Computed values

With DFT (PBEsol), we obtain for Mn3C (Pnma, no. 62) a volume per atom of 8.8 Å3/atom.
With r2SCAN meta-GGA, we obtain for Al5N2P2Bi (I-4m2, no. 119) a formation enthalpy of -0.58 eV per atom.
Calculations on CuBS2 (P2_1, no. 4) (ε = +1.5% along [001], all other strain components zero) with r2SCAN meta-GGA yield a ΔE vs. the undeformed cell of 1.576 meV per atom and a uniaxial tensile stress (negative in compression) of 2.340 GPa.
With r2SCAN meta-GGA, we obtain for FePd2Zn (I4/mmm, no. 139) (parallel spin alignment) an electronic DOS in a window of about ±0.4 eV centered on the Fermi energy of 0.542 states/eV per atom, a spin polarization near E_F of -66.83 % and a largest local spin magnetic moment μ_spin of 3.390 Bohr magnetons.
Calculations on AuAg4In (Cmmm, no. 65) with r2SCAN meta-GGA yield a volume per atom of 18.0 Å3/atom.
Calculations on ordered Mg0.2Cd0.4Hg0.4Te (I-4m2, no. 119) (ε = +2% along [001], all other strain components zero) with r2SCAN meta-GGA yield a ΔE vs. the undeformed cell of 1.953 meV per atom and a uniaxial tensile stress (negative in compression) of 0.968 GPa.
Calculations on TiVCr (Imma, no. 74) with MACE-MPA-0 (machine-learned potential) yield a formation enthalpy of 0.20 eV per atom.
Calculations on phenanthrene (C14H10) with N12-SX yield a calculated band-gap energy of 3.66 eV.
With PBEsol+DMFT, we obtain for MnCu2Zn (P4/mmm, no. 123) ((001) biaxial strain, ε = -0.5%) a largest long-lived d-shell local moment in the paramagnetic state of 3.238 Bohr magnetons and a maximum short-time (τ = 0) d-shell moment of 3.443 Bohr magnetons.
Calculations on Ag2Si3 (P-3m1, no. 164) with MGGAC yield an electronic DOS in a window of about ±0.2 eV centered on the Fermi energy of 0.267 states/eV per atom.
With r2SCAN meta-GGA, we obtain for MgCoSn2 (Cmcm, no. 63) a calculated band-gap energy of 0.00 eV.
Calculations on tetragonal YNbO4 (I4_1/a, no. 88) (pressurized to 1.5 GPa) with MACE-MPA-0 (machine-learned potential) yield a volume per atom of 12.8 Å3/atom. As measured, YNbO4 (C2/c) at ambient pressure has a volume of 12.22 Å³/atom (diffraction).